Computed values

crystal  symmetry  system  functional  remark  cell volume per atom [Å3/atom]  expt.
Pb2SSe  R-3m  +0.5% equibiaxial strain in (0001)  PET-MAD-S 1.6 (machine-learned potential)  -  28.3  -
Zr5Al2C3  R-3m  -  SevenNet-l3i5 (machine-learned potential)  -  16.7  -
L10 NiFe  P4/mmm  -1.5% biaxial strain in the (001) plane  PBEsol  -  10.6  unstrained NiFe (P4/mmm): volume = 11.49 Å³/atom (diffraction)
MnB4  Immm  spins ferromagnetic  r²SCAN  -  7.3  MnB4 (C2/m): volume = 7.33 Å³/atom (diffraction)
WMoSe4  P-6m2  -1.2% equibiaxial strain in (0001)  GFN1-xTB (tight binding)  -  18.9  -
BiSbSTe2  R3m  -  r2SCAN+D3(BJ)  -  30.6  -
Ag3Zn3CdSn  Pmm2  +1.6% equibiaxial strain in (100)  MACE-MPA-0 (machine-learned potential)  -  19.4  -
murashkoite (FeP)  -  -2% equibiaxial strain in (001)  PBEsol  not the ground state  10.6  unstrained FeP (Pnma): volume = 11.80 Å³/atom (diffraction)